DFT results

Formula  Space group  Case  experimental value  Functional  Remark  Volume [Å³/atom]
SrBe2As2  I4/mmm  -  -  BEEF-vdW  -  18.8
TeS  P63/mmc  -  -  r²SCAN  -  23.1
α-AgGaO2  R-3m  -  AgGaO2 (Pna21): volume 13.59 Å³/atom (293 K, diffraction)  r²SCAN+D3(BJ)  -  11.8
Au2Al  P63/mmc  -  -  r²SCAN  doubtful: it relaxed to a cell whose proportions differ from the given one's by over 8%  17.9
RbBaHgAs  F-43m  -  -  r²SCAN  -  33.8
ZnIn2TiO6  R3  -  -  SevenNet-l3i5 (machine-learned potential)  -  12.5
WRuIrCo  Pmmm  -  -  LDA  -  13.0
In2Al3P2Sb3  R3m  at 0.5 GPa  -  CAM-B3LYP  -  27.5
CdIn2SnAs4  I-42m  -  -  HSE06  -  28.4
Pd4AuIn  C2/m  at 12 GPa  -  HSE06  -  15.1
Nb2N (diniobium nitride)  P42/mnm  -  -  HSE06  -  13.4
Ru5Ge  P2/m  +1% uniaxial strain along [010]  -  r²SCAN  -  13.8